{"formula": "CdI2-type SnSe2", "case": "+1.5% uniaxial strain along [1-100]", "xc": "SevenNet-0+D3(BJ) (machine-learned potential)", "lowest zone-center optical phonon frequency (negative if imaginary) [1/cm]": 118.3}
{"formula": "Sn3SiO8", "sg": "Cmmm", "case": "Pmmm order with 50% unlike pairs", "xc": "rigid-ion Morse (force field)", "mean atomic volume [Å³/atom]": 11}
{"formula": "Ba3B2As4", "sg": "P212121", "case": "+2% biaxial strain in the (010) plane", "xc": "r2SCAN", "remark": "doubtful", "effective mass of electrons [m_e]": 1.19}
{"formula": "NaMnO2", "sg": "P-1", "xc": "CHGNet 0.3.0 (machine-learned potential)", "mean atomic volume [Å³/atom]": 11, "expt.": "NaMnO2 (C2/m): volume 10.70 Å³/atom (diffraction)"}